According to DFT-r2SCAN, the (11-20) surface of LiAuGe2Cl6 [#148] has a surface energy σ of 0.03 J/m².
At the r2SCAN+U level, Fe5O6 [#14] shows a density of 5.56 g/cm³ and a decomposition energy (negative if stable) of 50 meV atom⁻¹.
At the DFT-r2SCAN level, CaHgTi2O6 [P42212] shows a volume of 11.3 Å^3/atom.
According to DFT-HSE06, Na3PO4 (sodium orthophosphate) [#121] has a calculated E_g^dir of 5.89 eV.
According to DFT-r2SCAN, Ca2ZrTiO6 [#14] (remark: without LO-TO splitting) has a highest-frequency Γ mode without LO–TO splitting of 789 1/cm.
At the DFT-r2SCAN level, the (211) surface of Th3P4-type Th3Sb4 shows a surface energy σ of 0.98 J/m².
According to r2SCAN+U, NaV2O5 [Pmmn] has a net spin moment of 0.00 μB/atom.
At the DFT-HSE06 level, Ag2ZnPtO4 [#13] shows a calculated E_g^dir of 2.41 eV, a calculated E_g^SOC of 2.29 eV, a density of 8.62 g/cm³ and a decomposition energy (negative if stable) of -47 meV atom⁻¹.
According to r2SCAN+rVV10, the (10-12) surface of Sc2SbTe [#194] has a WF of 2.98 eV.
At the r2SCAN+U level, VMoO5 [P4/n] shows a net spin moment of 0.00 μB/atom.
Measurements on BaTiO3 (tetragonal perovskite, P4mm) find an electronic permittivity of 5.3 (single crystal, ellipsometry). According to DFT-HSE06, hexagonal BaTiO3 [P63/mmc] has an ε_∞ of 4.96, a min. optical phonon freq. (Γ point) of -136 1/cm and a highest zone-centre vibrational frequency including the LO shift of 795 1/cm.
At the LAK level, LuTaN2 [#194] shows a calculated LAK band gap of 0.00 eV.